DFT results

r²SCAN+D4 run on YGa (Cmcm, #63) finished: lattice constant a = 4.305 Å, b = 10.837 Å, lattice constant c = 4.058 Å [experimental value: a = 4.302, b = 10.86, c = 4.073 Å (diffraction, on the paper's own axes)]
rVV10 run on Zr5Ge3 (P6_3/mcm, #193) finished: lattice constant a = 8.142 Å, lattice constant c = 5.659 Å [experimental value: a = 8.029, c = 5.594 Å (D8_8)]
HSEsol run on Ca3Cr2Si3O12 (Ia-3d) finished: lattice constant a = 11.904 Å [experimental value: a = 11.999 Å (garnet, 299 K, X-ray diffraction)]
B3LYP run on PbTaSe2 (P-6m2, #187) finished: lattice constant a = 3.528 Å, lattice constant c = 9.532 Å [experimental value: a = 3.45, c = 9.35 Å (alpha phase, hexagonal, X-ray diffraction)]
r²SCANh run on RbPSe6 (Pca21) finished: lattice constant a = 11.969 Å, b = 6.991 Å, lattice constant c = 11.705 Å [experimental value: a = 11.776, b = 6.858, c = 11.46 Å (293 K, diffraction, on the paper's own axes)]
LDA run on Nd3Ga3Ge2O10S3 (P-62c) finished: lattice constant a = 9.905 Å, lattice constant c = 7.252 Å [experimental value: a = 10.016, c = 7.337 Å (hexagonal, single crystal)]
rVV10 run on tetragonal TlSe finished: lattice constant a = 8.162 Å, lattice constant c = 7.179 Å [experimental value: a = 8.02, c = 7 Å (TlSe type, normal conditions)]
optB86b-vdW run on wurtzite CdSe finished: lattice constant a = 4.338 Å, lattice constant c = 7.092 Å [experimental value: a = 6.05 Å]
PBE+D3 run on NaBO2 (R-3c, #167) finished: lattice constant a = 11.922 Å, lattice constant c = 6.346 Å [experimental value: a = 11.93, c = 6.46 Å]
vdW-DF-cx run on calcite-type ZnCO3 finished: lattice constant a = 4.669 Å, lattice constant c = 14.894 Å [experimental value: a = 4.66, c = 15.02 Å (smithsonite)]
revPBE run on D023 HfAl3 finished: lattice constant a = 4.020 Å, lattice constant c = 17.287 Å [experimental value: a = 3.98 Å (ZrAl3 type (DO23), slightly Al-rich)]
HSE06+D3 run on L21 Mn2VAl finished: lattice constant a = 6.111 Å [experimental value: a = 5.932 Å (L2_1)]